Formula  Symmetry  Case  Theory  Remark  Result  lab value
corundum-type Mg4Ta2O9  P-3c1  -  r²SCANh  -  low-frequency dielectric constant 11.7  static permittivity 14 (ceramic, at microwave frequency)
iridarsenite (IrAs2)  P21/c  -  DFT-LDA  -  atomic volume 17.1 Å³ per atom  volume 17.34 Å³/atom (diffraction)
Mn3Ta2O8  I41/a  -  GGA-PBEsol  -  atomic volume 11.7 Å³ per atom  volume 11.81 Å³/atom (100 K, diffraction)
rock-salt EuTe  Fm-3m  -  vdW-DF-cx  -  longitudinal sound speed 3.24 km/s; transverse sound speed c_T 1.93 km/s; Debye temperature 190 K  Debye temperature 134 K (NaCl type, diffraction, from X-ray Debye-Waller factors)
hexagonal Lu5Si3  No. 193  -  vdW-DF2  -  atomic volume 23.6 Å³ per atom  volume 22.35 Å³/atom (diffraction)
cotunnite-type SnCl2  Pnma  on the r2SCAN+rVV10 structure  B3LYP  it relaxed far from the starting structure  computed direct band gap 4.63 eV  band gap 3.9 eV
alpha-O5V2  -  on the r2SCAN+rVV10 structure  TASK  -  computed direct band gap 2.68 eV  smallest direct gap 2.3 eV (powder, diffuse reflectance)
tetragonal AuSi3Sr  No. 107  -  AM05  -  heat of formation -0.44 eV atom⁻¹  -
rhombohedral Ni3O6Te  No. 146  -  vdW-DF-cx  -  atomic volume 10.3 Å³ per atom  volume 10.37 Å³/atom (292 K, diffraction)
olivine-type S4Tm2Zn  -  -  vdW-DF3-opt2  -  heat of formation -1.78 eV atom⁻¹  -
Nb3Au  Pm-3n  -  r²SCAN  -  longitudinal sound speed 5.04 km/s; transverse sound speed c_T 2.48 km/s; Debye temperature 311 K  Debye temperature 280 K (A15, calorimetric)
pyrite FeS2  Pa-3  -  vdW-DF2  -  atomic volume 14.8 Å³ per atom  volume 13.25 Å³/atom (295 K, diffraction)
Tl4CdI6  P4/mnc  -  r²SCAN  -  length of lattice vector a 9.286 Å; c-axis lattice parameter 9.840 Å  a = 9.222, c = 9.603 Å (diffraction)
D022 Pt3V  -  -  HSE06+D3  -  length of lattice vector a 3.821 Å; c-axis lattice parameter 7.765 Å  a = 3.86 Å (TiAl3 type (DO22))
B6P  R-3m  on the r2SCAN structure  r²SCAN0  -  computed direct band gap 4.30 eV  -
orthorhombic C2Cr3  -  -  r²SCAN+rVV10  -  length of lattice vector a 5.525 Å; length of lattice vector b 2.790 Å; c-axis lattice parameter 11.467 Å  a = 5.533, b = 2.829, c = 11.472 Å (diffraction, on the paper's own axes)
monoclinic B3Ca4O10Pr  No. 8  -  r²SCANh  -  ion-clamped dielectric constant 2.94  -
monoclinic Cr5Se8Tl  No. 12  -  DFT-LDA  in its own antiferromagnetic order  net spin moment 0.00 Bohr magnetons per atom  -
CoP3  Im-3  -  r²SCAN+D3  -  heat of formation -0.55 eV atom⁻¹  formation enthalpy -204.6 kJ/mol (298 K)
h-LuMnO3  No. 185  -  SCAN  -  elastic stiffness constant C33 378 GPa; elastic stiffness constant C44 107 GPa; elastic stiffness constant C66 61.3 GPa  -
Ca4GdO(BO3)3  Cm  -  BLYP  -  atomic volume 13.2 Å³ per atom  volume 12.49 Å³/atom (diffraction)
scheelite-type BaO4W  -  on the r2SCAN structure  evGW0  -  computed energy band gap 7.72 eV  -
cubic CdIn2S4  No. 227  -  r²SCAN+D4  -  atomic volume 23.0 Å³ per atom  volume 22.48 Å³/atom (diffraction)
cubic O3Tl2  No. 206  -  MS2  -  length of lattice vector a 10.613 Å  a = 10.59 Å (D5_3 (bixbyite type), diffraction)